First-principles data

LiCaAlF6 (space group P312) | DFT (PBEsol) | volume 11.6 Å³ per atom [observed: LiCaAlF6 (P-31c): volume = 11.63 Å³/atom (diffraction)]
gallium selenide (GaSe), 2D sheet | PW91 (remark: without LO-TO splitting) | top optical phonon 301 cm⁻¹
tetragonal lanthanum oxyfluoride, [110] axis strained uniaxially by -2.4% | HSE06@PBE | calculated band gap 6.85 eV
delafossite PtCoO₂, [11-20] axis strained uniaxially by -4.5% | r2SCAN meta-GGA | density of states within about 0.2 eV of the Fermi level 0.143 states/eV per atom | uniaxial stress, positive in tension -15.78 GPa
C15 TaV2 (space group Fd-3m), +1.6% uniaxial strain along [111] | DFT (PBEsol) | density of states within about 0.2 eV of the Fermi level 1.272 states/eV per atom | energy relative to the unstrained cell 0.827 meV/atom | uniaxial stress, positive in tension 1.639 GPa
Cs₄HFI₂ (space group No. 65) | SevenNet-0 (machine-learned potential) | energy of formation -1.48 eV per atom
rhombohedral tungsten disulfide, biaxial ε∥ = -2.4%, (0001) plane | vdW-DF-C09 | mean electron mass 0.45 electron masses
ordered Ga₀.₅Al₀.₅N (space group No. 156), biaxial ε∥ = +1.5%, (11-20) plane | DFT (PBEsol) | hole mass (harmonic mean over directions) 0.581 m_e | energy relative to the unstrained cell 5.960 meV/atom | mean in-plane stress, positive in tension 5.875 GPa
molybdenum (Mo), biaxial ε∥ = +1.5%, (001) plane | PW91 | density of states within about 0.2 eV of the Fermi level 0.644 states/eV per atom | mean Fermi velocity 7.664 10⁵ m/s
CoPtPdMn (space group No. 47) | DFT (PBE) | longest distance from Co to its first shell of neighbours 2.724 Å
TaW₃S₈ (space group No. 25), under 8 GPa | r2SCAN+D3(BJ) | lattice constant a 3.148 Å | lattice constant b 11.50 Å | lattice constant c 5.457 Å | density 8.314 g/cm³ | mean distance to the nearest neighbour 2.390 Å
Fe₃PtNi₄ (space group No. 123) | EAM (force field) | elastic constant C44 104.8 GPa | Poisson's ratio (Hill average) 0.352 | longitudinal speed of sound in a polycrystal 4.719 km/s | transverse speed of sound in a polycrystal 2.257 km/s | elastic Debye temperature 336.9 K
InAlN2 (space group P3m1), -1.5% uniaxial strain along [0001] | DFT (PBEsol) | energy relative to the unstrained cell 2.369 meV/atom | uniaxial stress, positive in tension -3.701 GPa
CaCu₅ (space group No. 191), biaxial ε∥ = +0.5%, (0001) plane | PET-OMAD-S (machine-learned potential) | energy relative to the unstrained cell 0.336 meV/atom | mean in-plane stress, positive in tension 0.750 GPa
CoCrS₂Br₂, 2D sheet | optB88-vdW | work function 5.91 eV
LiVF₄ (space group No. 88), ferromagnetic | revPBE | largest spin moment on one atom 1.836 μB
niobium iron antimonide (NbFeSb) (space group No. 216) | DFT-LDA | volume 16.8 Å³ per atom
Cr₆Cu₂CN (space group No. 225), biaxial ε∥ = +2.4%, (111) plane | CHGNet 0.3.0 (machine-learned potential) | volume 11.2 Å³ per atom
ordered W₀.₇₅Mo₀.₂₅Se₂ (space group No. 25), [010] axis strained uniaxially by +1.2% | PET-OMat-S+D3(BJ) (machine-learned potential) | energy relative to the unstrained cell 0.473 meV/atom | uniaxial stress, positive in tension 0.610 GPa
ordered PbZr₀.₅Ti₀.₅O₃ (space group No. 107), under biaxial strain of +2% in the (100) plane, other dimensions fixed | HSEsol | calculated band gap 3.55 eV
LaMn₂Ge₂ (space group No. 139), ferromagnetic (100) planes stacked antiferromagnetically | DFT (PBE) (remark: doubtful: it includes the strain energy of another functional's geometry) | energy relative to the ferromagnetic start -111.8 meV per Mn atom
Ge₂Sc₂Te₅ (space group No. 164) | rev-vdW-DF2 | lattice constant a 4.168 Å | lattice constant c 17.06 Å | density 5.649 g/cm³ | mean distance to the nearest neighbour 2.915 Å | shortest distance from Ge to its first shell of neighbours 2.962 Å | longest distance from Ge to its first shell of neighbours 2.991 Å
Sc2TlPAs2 (space group P-6m2) | DFT (PBE) | density of states within about 0.2 eV of the Fermi level 0.322 states/eV per atom
Al5PAs2Sb2 (space group R3m) | r2SCAN meta-GGA | energy of formation -0.44 eV per atom